{"formula": "B2 CsF", "xc": "DFT-r2SCAN", "atomic volume [Å³/atom]": 24.0, "experiment": "CsF (Fm-3m): volume 27.11 Å³/atom (diffraction)"}
{"formula": "eulytite (Bi4Si3O12)", "case": "uniaxial [001] strain of +0.8%", "xc": "PET-MAD-S 1.6 (machine-learned potential)", "atomic volume [Å³/atom]": 14.5, "experiment": "unstrained Bi4Si3O12 (I-43d): volume 14.38 Å³/atom (diffraction)"}
{"formula": "L12 TiZn3", "sg": "Pm-3m", "xc": "DFT-PBE", "atomic volume [Å³/atom]": 15.1, "experiment": "volume 15.20 Å³/atom (diffraction)"}
{"formula": "ZrTiInN", "sg": "P-6m2", "xc": "DFT-PBE", "atomic volume [Å³/atom]": 16.1}